Computed values

According to r²SCAN, InAuO2 (R-3m) has a net moment of 0.00 μB per atom.
At the r²SCAN level, a (11-20)-oriented surface of Al2Fe3Th (P6/mmm) shows a surface energy of 1.79 J/m².
According to r²SCAN, magnesium metastannate (Cmcm) has a net moment of 0.00 μB per atom.
According to r²SCAN, MnGe (P6/mmm) has a calculated band gap of 0.00 eV. In the lab, MnGe (P213) shows a band gap of 0 eV (a metal, no gap).
According to r²SCAN, Nb8In7NaF48 (R-3) has an energy of formation of -3.06 eV per atom.
At the r²SCAN level, ErNbN2 (R-3m) shows a bulk modulus of 253 GPa.
At the r²SCAN+rVV10 level, Tl5Ca3 (Cmcm) shows a density of 8.50 g/cm³, an energy above competing phases of -2 meV/atom, a cohesive energy of 2.72 eV/atom and a states at Fermi level of 0.39 per eV per atom.
According to r²SCAN, from the Fermi surface, Zr2LuN3 (Immm) has a mean plasma frequency of 6.75 eV.
At the HSE06 level, AlMgLiH6 (P321) shows a calculated least direct gap of 4.76 eV, a density of 1.35 g/cm³ and an energy above competing phases of -12 meV/atom.
At the r²SCAN level, TiS2 (R3m) (no spin) shows a density of 3.14 g/cm³ and a cohesive energy of 5.01 eV/atom. In the lab, TiS2 (C6, P-3m1) shows a density of 3.27 g/cm³. In the lab, TiS2 (P-3m1) shows a cohesive energy of 4.94 eV per atom (heats of formation).
At the band alignment in G0W0 (on r²SCAN's bands) level, a (01-11)-oriented surface of lutetium oxysulphide (P-3m1) shows an ionisation energy by G0W0 at the most stable face of 6.83 eV and an electron affinity by G0W0 of 2.04 eV.
According to r²SCAN, TaSnO3 (C2) (remark: with most of the surface rearranged) has an elongation of the equilibrium shape of 1.11, a flatness of the equilibrium shape of 1.561, a share of the equilibrium shape on its main form of face of 22 %, a mean surface energy of the equilibrium shape of 0.63 J/m², a formation energy of a 5 nm particle of -2.273 eV per atom and a sphericity of the equilibrium shape of 0.90.
At the r²SCAN+rVV10 level, Ga2PdCa (Cmcm) shows a net moment of 0.00 μB per atom.
According to r²SCAN, a (20-1)-oriented surface of Ir5Co3 (C2/c) has a surface energy of 2.27 J/m².
According to r²SCAN, Rh6Ru2Y2Ge12N (Cmm2) (no spin) has an energy of formation of -0.50 eV per atom.
According to RPBE, a (010)-oriented surface of Ni2Se (Cmcm) has an adsorption energy of H by RPBE of 0.07 eV, an adsorption energy of S by RPBE of 1.443 eV and an adsorption energy of H less that of S by RPBE of -1.37 eV.